DFT results

Within r2SCAN meta-GGA, Ca$_2$YPt (space group Cmcm, no. 63) is found to have a ΔH$_f$ of -0.62 eV atom⁻¹.
LiCdVO$_4$ (space group Pc, no. 7) was studied in r2SCAN meta-GGA, where its ΔH$_f$ equals -2.17 eV atom⁻¹.
Within r2SCAN meta-GGA, K$_2$P$_2$S$_6$ (space group Immm, no. 71) is found to have a ΔH$_f$ of -0.80 eV atom⁻¹.
LaMgSiB$_3$ (space group I4/mmm, no. 139) was studied in r2SCAN meta-GGA, where its ΔH$_f$ equals -0.56 eV atom⁻¹.
Cs3BeI5 (space group I4/mcm) was studied in r2SCAN meta-GGA, where its ΔH$_f$ equals -1.46 eV atom⁻¹.
Within r2SCAN meta-GGA, MgPtSn (space group P4$_2$/mmc, no. 131) is found to have a ΔH$_f$ of -0.72 eV atom⁻¹.
MgWO4 (space group C2) was studied in r2SCAN meta-GGA, where its ΔH$_f$ equals -2.62 eV atom⁻¹. Measurements on MgWO4 (monoclinic, P2/c) find a formation enthalpy of -1535 kJ/mol (298 K).
Within r2SCAN meta-GGA, PdAu3 (space group I4/mmm) is found to have a ΔH$_f$ of -0.09 eV atom⁻¹. Experiment gives PdAu3 (alloy, Fm-3m) a formation enthalpy of -32 kJ/mol (298 K, direct reaction calorimetry).
Within r2SCAN meta-GGA, PbTh$_2$N$_2$ (space group I4/mmm, no. 139) is found to have a ΔH$_f$ of -1.56 eV atom⁻¹.
Within r2SCAN meta-GGA, La$_6$B$_2$C$_3$Br$_3$ (space group P2/m, no. 10) is found to have a ΔH$_f$ of -1.08 eV atom⁻¹.
Within r2SCAN meta-GGA, Tc$_7$Ge (space group P-6m2, no. 187) is found to have a ΔH$_f$ of -0.01 eV atom⁻¹.
Within r2SCAN meta-GGA, Ta$_6$BeGe (space group Pm-3, no. 200) is found to have a ΔH$_f$ of -0.01 eV atom⁻¹.
Within r2SCAN meta-GGA, Ta$_6$BeSn$_2$ (space group P-62m, no. 189) is found to have a ΔH$_f$ of -0.10 eV atom⁻¹.
PbBr$_2$ (space group P2$_1$/m, no. 11) was studied in r2SCAN meta-GGA, where its ΔH$_f$ equals -1.07 eV atom⁻¹. Experiment gives PbBr2 (orthorhombic, Pnma) a formation enthalpy of -278.7 kJ/mol (298 K).
Within r2SCAN+rVV10, AgCdTeI (space group R3m, no. 160) is found to have a ΔH$_f$ of -0.38 eV atom⁻¹.
Mg$_2$RhSi (space group F-43m, no. 216) was studied in r2SCAN meta-GGA, where its ΔH$_f$ equals -0.32 eV atom⁻¹.